Simulation summary

r2SCAN+rVV10 predicts that orthorhombic FrCeAgS3 (francium cerium silver sulfide) (Cmcm) has an energy above the convex hull of 0.0 meV/atom, a crystallographic density Dx of 5.58 g/cm3 and a formation enthalpy with spin-orbit coupling of -1.531 eV/atom.
HSE gives rhombohedral BaBi3Fe3TiO12 (R3) a computed band gap of 3.54 eV.
r²SCAN predicts that tetragonal Ba-Ag-In compound Ba4AgIn3 (P4/mmm) has a modulus of rigidity of 14.2 GPa, a Young's modulus of 35.4 GPa, a Poisson's coefficient ν of 0.25, a crystallographic density Dx of 5.52 g/cm3, a bulk modulus of 23.1 GPa and a universal elastic anisotropy index of 0.61.
r²SCAN gives Ca2Pd5Zn2Bi (P4/mbm) an ε1 at 633 nm of -5.7 and an imaginary part of the dielectric function at 633 nm of 18.
r²SCAN predicts that Eu3Pd2 (R-3) has a color coordinate L* of 76, an a* coordinate in CIELAB color space of 2, a b* (CIELAB color) of 4 and a chroma C* of 4.
r2SCAN+rVV10 shifted to the HSE06 gap predicts that KNaNpCl6 (P-31c) has an absorption threshold for vertical transitions at α = 1 μm⁻¹ of 3.74 eV, a computed E_onset − Eg of 0.05 eV, an absorption threshold for vertical transitions at α = 10 μm⁻¹ of 4.93 eV, an α_dir(589 nm) of 0.00 per μm and an ideal solar cell efficiency for a 0.5 μm thick absorber with direct absorption only of 0.3 %.
r²SCAN gives tetragonal HoMn2Si2 (holmium manganese silicide) (I4/mmm) a reflectance dip wavelength of 510 nm and a minimum reflectance of the dip of 44 %.
r²SCAN predicts that orthorhombic TaW2MnB4 (tantalum tungsten manganese boride) (Pmm2) has an ε1 at 633 nm of 1.1 and an imaginary part of the dielectric function at 633 nm of 22.
r²SCAN predicts that SrMg5Sn2 (Immm) has an ε1 at 633 nm of 5.8 and an imaginary part of the dielectric function at 633 nm of 29.
r²SCAN predicts that tetragonal Ca-Sc-Ti-Ir compound CaScTiIr2 (I-4m2) has a modulus of rigidity of 36.3 GPa, a Young's modulus of 98.8 GPa, a Poisson's coefficient ν of 0.36, a crystallographic density Dx of 8.44 g/cm3, a bulk modulus of 117 GPa and a universal elastic anisotropy index of 0.69.
r2SCAN+U predicts that monoclinic RbK2VF6 (rubidium potassium vanadium fluoride) (P2_1/c) has a n(Rb 4p) per atom summed over filled states of 6.0, a normalized first moment of the occupied Rb 4p projected density of states about the VBM of -10.30 eV, a n(K 3p) per atom summed over filled states of 6.0, a normalized first moment of the occupied K 3p projected density of states about the VBM of -12.99 eV, a n(V 3d) per atom summed over filled states of 2.9 and a normalized first moment of the occupied V 3d projected density of states about the VBM of -2.33 eV.
r2SCAN with spin–orbit coupling gives rhombohedral Ba3Lu4O9 (barium lutetium oxide) (R3) a spin splitting ΔEVB of 1 meV, a valence-band spin-splitting coefficient α of 0.06 eV Å and a spin-orbit-induced spin splitting in the conduction band of 0.00 meV.
r²SCAN gives D019 trinickel aluminide a largest magnetic moment from the spin density integrated over an atomic sphere of 0.38 μB. In experiments on Ni3Al (cubic Cu3Au type (L1_2), Pm-3m), the ordered moment is 0.075 μB (for Ni, magnetisation).
r2SCAN+rVV10 gives RbAuI2 (R-3m) an average Rb Bader charge of 0.84 e, an average Au Bader charge of -0.01 e and an average I Bader charge of -0.41 e.
r2SCAN+rVV10 gives monoclinic C9H11MnN9O2 (C2/c) an electron m* at 5° relative to the c axis of 8.2 m_e, a me*[010] of 25 m_e and an electron effective mass m* along a direction tilted 5° from the reciprocal axis a* of 42 m_e.
r2SCAN+rVV10 gives orthorhombic CuInUSe3 (copper indium uranium selenide) (Cmcm) a me* (DOS) of 2.5 m_e, a 300 K effective density of conduction-band states NC of 1e+20 per cm³, an energy distance to the next-lowest conduction band with the same spin orientation of 0.21 eV, a mh of 0.58 m_e, a DOS effective mass m*_DOS (holes) of 0.57 m_e and a Nv at 300 K of 1.1e+19 per cm³.
r2SCAN+rVV10 predicts that tetragonal ZnBeTe2 (zinc beryllium telluride) (I-42d) has an average volume of zinc atoms by Bader partitioning of 16.5 Å^3, an average volume of beryllium atoms by Bader partitioning of 3.0 Å^3 and an average volume of tellurium atoms by Bader partitioning of 40.4 Å^3.
r2SCAN+rVV10 gives triclinic C24H30Fe4O14 (P-1) an E(VB) − E(VB−1) in the spin channel of the valence-band maximum of 0.95 eV.
r2SCAN+U gives Fr2NaCeI6 (Fm-3m) an absolute value of the spin moment μS at the Ce site (SOC included) of 1.02 μB and a total spin mag. moment incl. SO coupling of 0.99 μB per formula unit.
r²SCAN gives orthorhombic Pd-Cu-Zn compound PdCuZn2 (Pmmn) a volume of 13.3 A^3/atom.
r²SCAN gives orthorhombic NiRhB (nickel rhodium boride) (Fdd2) an E_f of -0.26 eV/atom.
r2SCAN+U gives orthorhombic SrCa7Mn6Ti2O24 (Amm2) an energy above the convex hull of 23 meV/atom and a crystallographic density Dx of 4.60 g/cm3.
HSE gives monoclinic CeGaTe2 (cerium gallium telluride) (P2_1/m) a computed minimum direct energy gap of 1.58 eV.
r2SCAN+rVV10 predicts that VOF3 (Cm) has a modulus of rigidity of 21.9 GPa, a Young's modulus of 49.7 GPa, a Poisson's coefficient ν of 0.14, a crystallographic density Dx of 3.40 g/cm3, a bulk modulus of 21.4 GPa and a universal elastic anisotropy index of 0.55. Measurements on VOF3 (phase not stated) find a density of 2.459 g/cm³ (293 K, pycnometry).
r²SCAN predicts that rhombohedral Zn-Ga-Al compound Zn2GaAl4 (R-3m) has an imaginary part of the dielectric constant due to interband transitions at 0.5 eV of 197, an imaginary part of the dielectric constant due to interband transitions at 0.75 eV of 92, an imaginary part of the dielectric constant due to interband transitions at 1 eV of 50, an imaginary part of the dielectric constant due to interband transitions at 1.25 eV of 42, an imaginary part of the dielectric constant due to interband transitions at 1.5 eV of 37 and an imaginary part of the dielectric constant due to interband transitions at 2 eV of 31.
r²SCAN gives tetragonal La-Y-Ag-Zn compound LaYAgZn (P4mm) an E_f of -0.32 eV/atom.
r²SCAN gives orthorhombic Nb-Ga compound Nb2Ga3 (Fdd2) a Vzz(Nb) of 2.49 ×10²¹ V/m², a Nb quadrupolar asymmetry parameter ηQ of 0.64, an unsigned quadrupole coupling constant (QCC) of Nb of 19.3 MHz and a highest nuclear quadrupole resonance frequency of niobium of 3.10 MHz.
r²SCAN gives La2Co3Si5 (Ibam) a d ln μ/d ln V of the magnetic moment μ of 3.45 and a bulk modulus of 126 GPa.
r²SCAN predicts that Y2FeCoAl4 (Amm2) has a n(Y 4d) per atom summed over filled states of 2.1, a mean energy of the filled yttrium 4d states measured from the Fermi level of -2.12 eV, a n(Fe 3d) per atom summed over filled states of 6.8, a mean energy of the filled iron 3d states measured from the Fermi level of -2.28 eV, a n(Co 3d) per atom summed over filled states of 8.0 and a mean energy of the filled cobalt 3d states measured from the Fermi level of -1.42 eV.
r²SCAN gives monoclinic Ca2YNbO6 (calcium yttrium niobium oxide) (P2_1/c) a single-crystal elastic constant C46 of 6.8 GPa.
r²SCAN gives hexagonal Sc3RuGa3Ge2 (scandium ruthenium gallium germanide) (P-62m) a modulus of rigidity of 68.3 GPa, a Young's modulus of 169 GPa, a Poisson's coefficient ν of 0.24, a crystallographic density Dx of 6.28 g/cm3, a bulk modulus of 108 GPa and a universal elastic anisotropy index of 0.20.
HSE gives triclinic C13H10N2O8 (P-1) a computed band gap of 3.91 eV.